Simulation summary

| crystal | space group | system | functional | remark | result | experiment |
|---|---|---|---|---|---|---|
| zinc-blende BeSe | #216 | ε<sub>biax</sub> = -2% in the (111) plane | r²SCAN | - | m<sub>e</sub>* 0.34 mₑ | - |
| SnIn<sub>3</sub>Ag<sub>8</sub> | #160 | - | r2SCAN+SOC | - | atomic volume 20.1 Å^3/atom | - |
| PtAgF6 | R-3 | at 4 GPa | r²SCAN | - | relative change in volume ΔV/V<sub>0</sub> -7.583 % | - |
| CoPd3 | P4/nmm | - | MS0 | - | net magnetic moment μ 0.73 μB per atom | CoPd3 (phase not stated): saturation moment per atom = 0.84 μB |
| Mo<sub>3</sub>Cr<sub>3</sub>Si<sub>2</sub> | #148 | external pressure of 7.5 GPa | MS2 | - | D(E) averaged from about 0.4 eV below to about 0.4 eV above E<sub>F</sub> 0.576 states/eV per atom | - |
| In4GaSb5 | R-3m | at 3 GPa | r²SCAN | - | D(E) averaged from about 0.2 eV below to about 0.2 eV above E<sub>F</sub> 0.537 states/eV per atom | - |
| MnKFrF<sub>5</sub> | #47 | shear strain of +1.8% between the [001] and [100] directions | r²SCAN | doubtful | hole effective mass m<sub>h</sub>* harmonically averaged over directions 2.647 mₑ | - |
| IrFe<sub>5</sub>Si<sub>2</sub> | #115 | - | AM05 | - | D(E) averaged from about 0.2 eV below to about 0.2 eV above E<sub>F</sub> 0.553 states/eV per atom; spin polarisation near the Fermi level -12.70 %; maximum local spin moment 2.626 Bohr magnetons | - |
| Mn<sub>6</sub>Te<sub>5</sub>S | #146 | -0.8% uniaxial deformation along [11-20] | r²SCAN | - | net magnetic moment μ 0.00 μB per atom | - |
| BaPb2Te3 | P-3m1 | -1% biaxial strain in the (0001) plane | GGA-PBEsol | - | m<sub>e</sub>* 0.17 mₑ | - |
| MnFeCoPd | I-4m2 | - | GGA-PBEsol | not the ground state | net magnetic moment μ 1.18 μB per atom | - |
| TiZrSc<sub>6</sub>O<sub>2</sub> | #8 | in the Sc<sub>6</sub>HfZrO<sub>2</sub> lattice | DFT-LDA | - | calculated E<sub>gap</sub> 0.00 eV | - |
| Al<sub>5</sub>NiPt<sub>2</sub>Co<sub>2</sub> | #38 | +1.2% uniaxial deformation along [010] | MACE-MPA-0 (machine-learned potential) | - | strain energy per atom 0.802 meV atom⁻¹; uniaxial stress σ (positive in tension) 1.699 GPa | - |
| HfGeN<sub>2</sub>O | #9 | - | G0W0+BSE | - | n<sub>BSE</sub>(589 nm) 2.164 | - |
| FeMnCsO<sub>6</sub> | #162 | in the CsMnOsO<sub>6</sub> lattice | HSE | doubtful | net magnetic moment μ 0.56 μB per atom | - |
| Ga<sub>4</sub>Ta<sub>2</sub>Sc | #139 | - | GGA-PBEsol | without LO-TO splitting | ω<sub>max</sub>(Γ) 278 cm-1 | - |
| MoW<sub>2</sub>ZrC<sub>4</sub> | #12 | - | GGA-PBEsol | - | atomic volume 10.8 Å^3/atom | - |
| SnHgCu<sub>2</sub>SSe<sub>3</sub> | #8 | -1% uniaxial deformation along [001] | r²SCAN | - | longest Sn–neighbour distance in the first coordination sphere 2.581 Å; mean lateral strain ε<sub>lat</sub> 0.341 % | - |
| Zn<sub>3</sub>CoLa | #221 | external pressure of 5 GPa | WC | - | net magnetic moment μ 0.00 μB per atom | - |
| V2TiReS8 | Amm2 | - | rVV10 | - | ΔH<sub>f</sub> -0.99 eV atom⁻¹ | - |
| Sn<sub>3</sub>ZrS<sub>7</sub>Te | #156 | +1.6% strain along [1-100], no Poisson relaxation | vdW-DF2 | - | D(E) averaged from about 0.4 eV below to about 0.4 eV above E<sub>F</sub> 0.184 states/eV per atom | - |
| CoRhCaP<sub>2</sub> | #119 | +1.5% (100) biaxial strain, out-of-plane dimension fixed | GGA-PBEsol | doubtful | strain energy per atom 5.698 meV atom⁻¹ | - |
| PtFr<sub>2</sub>H<sub>4</sub> | #139 | - | r²SCAN | - | G<sub>VRH</sub> 4.76 GPa; Young's modulus (Voigt–Reuss–Hill average) 12.76 GPa; elastic stiffness coefficient c<sub>11</sub> 15.50 GPa; elastic stiffness coefficient c<sub>12</sub> 10.98 GPa; elastic stiffness coefficient c<sub>13</sub> 11.00 GPa | - |
| GaCo<sub>4</sub>Mn<sub>3</sub> | #139 | - | PBEsol+DMFT | - | maximum long-time d-shell magnetic moment in the paramagnetic phase 3.287 Bohr magnetons; largest instantaneous d-shell moment m<sub>inst</sub> 3.502 Bohr magnetons | - |
| SmFeGe | P4/nmm | - | GGA-PBEsol | - | density 8.275 g/cm3; ⟨d<sub>NN</sub>⟩ 2.570 Å; length of lattice vector a 4.086 Å; lattice constant c 6.703 Å; average Ge-site bond length (4 nearest neighbors) 2.370 Å | - |
| PbTiCu<sub>4</sub>S<sub>4</sub>Se<sub>2</sub> | #8 | - | PET-MAD-S 1.6 (machine-learned potential) | without LO-TO splitting | ω<sub>max</sub>(Γ) 396 cm-1 | - |
| Li<sub>4</sub>Y<sub>3</sub>Ge<sub>4</sub> | #71 | - | GGA-PBEsol | - | atomic volume 18.3 Å^3/atom | - |
| YAgSe2 | P-421m | - | GGA-PBEsol | - | length of lattice vector a 6.623 Å; lattice constant c 4.280 Å; density 6.274 g/cm3; ⟨d<sub>NN</sub>⟩ 2.716 Å | YAgSe2 (orthorhombic, AgErSe2 type, P212121): density = 5.79 g/cm³ (X-ray density) |
| Ag2AlGaS2Te2 | C2 | - | evGW@r2SCAN | - | calculated E<sub>gap</sub> 2.11 eV | - |
| MnMoAs | #215 | - | r²SCAN | - | length of lattice vector a 5.688 Å; density 8.152 g/cm3; ⟨d<sub>NN</sub>⟩ 2.436 Å; shortest center-to-vertex distance in the Mn coordination polyhedron 2.382 Å; longest Mn–neighbour distance in the first coordination sphere 2.544 Å | - |
| Mg2Hg2ZnTe5 | I-4m2 | +1% biaxial strain in the (001) plane | r²SCAN | - | calculated E<sub>gap</sub> 0.89 eV | - |
| φ-In<sub>2</sub>Ag | #140 | -0.75% uniaxial deformation along [001] | PET-MAD-S 1.6 (machine-learned potential) | - | atomic volume 22.5 Å^3/atom | unstrained In2Ag (I4/mcm): volume = 22.17 Å³/atom (diffraction) |